Computed values

Q: What does r²SCAN give for ordered Mg0.4Zn0.6O in No. 8 (biaxial ε∥ = +2.4%, (001) plane)?
A: The electron effective mass is 0.27 m0.

Task: estimate the LDA result for ordered Ta0.5Nb0.5N in No. 156 (remark: doubtful: it includes the strain energy of another functional's geometry).
Answer: formation energy -1.1 eV/atom

Task: estimate the LDA result for Ge6O in P-31m (remark: doubtful: it includes the strain energy of another functional's geometry).
Answer: formation energy 0.1 eV/atom

When unstrained K4ZnP2 (R-3m) is measured, the volume is 34.53 Å³/atom (diffraction).
Q: What does PBEsol give for K4ZnP2 in No. 166 (biaxial ε∥ = +1.5%, (0001) plane)?
A: The atomic volume is 34 Å³ per atom.